Calculated properties

With r²SCAN-L, we obtain for ZrPtS4 (I41md) (remark: doubtful: it includes the strain energy of another functional's geometry) an enthalpy of formation of -0.8 eV per atom.

Calculations on C₁₀H₄Br₂N₄S₄ (No. 14) (at 1 gigapascals) with r²SCAN+D3(BJ) yield an a of 11.04 Å, a cell parameter along the b axis of 6.112 Å, a lattice constant c of 10.57 Å, a ρ of 2.314 g/cm^3, a mean nearest-neighbour (NN) spacing of 1.347 Å and a shortest S nearest-neighbour distance of 1.554 Å. Experimentally, C10H4Br2N4S4 (P21/c) has a = 11.234, b = 6.05, c = 11.38 Å (single crystal, 296 K, single-crystal X-ray diffraction, on the paper's own axes).

With BLYP, we obtain for Ba₂NbIrO₆ (No. 225) a G_Hill of 79.97 GPa, an E_Hill of 203.7 GPa, an elastic stiffness c11 of 275.6 GPa, an elastic stiffness c12 of 87.44 GPa and an elastic stiffness c44 of 71.72 GPa.

With r²SCAN, we obtain for Sn₂Cd₂SeTe₃ (No. 166) (lattice parameters set to Sn₂Hg₂SeTe₃ values) an electronic density of states near the Fermi level (within about 0.2 eV) of 0.120 states/eV per atom.

With revTPSS, we obtain for ScPt₂Cd (No. 225) an electronic density of states near the Fermi level (within about 0.2 eV) of 0.469 states/eV per atom and an average band velocity magnitude at E_F of 7.554 10⁵ m/s.

With GGA-PBEsol, we obtain for TiVO₄ (No. 109) an electronic density of states near the Fermi level (within about 0.4 eV) of 0.337 states/eV per atom, a spin polarization around the Fermi energy of 80.18 % and a largest local magnetic moment (spin contribution) of 0.944 μB.

Calculations on Mn₆NiBi₂ (No. 189) ((10-10) biaxial strain, ε = -3%) with optB88-vdW yield a magnetic moment of 0.0 Bohr magnetons per atom.

Calculations on MoRu5 (Cmmm) with r²SCAN yield a bulk modulus B of 321 GPa.

With GGA-PBEsol, we obtain for Ca2MnS3 (C2/m) an enthalpy of formation of -1.6 eV per atom.

With HSE, we obtain for BaSrSc₄O₈ (No. 162) (lattice parameters set to BaSrAl₄O₈ values) a calculated electronic band gap of 6.2 eV.

Calculations on Ti₂VAu (No. 40) with HSE yield an enthalpy of formation of -0.3 eV per atom.

Calculations on Ba2SrCaP2O (Cmme) with HSE yield a calculated electronic band gap of 1.2 eV.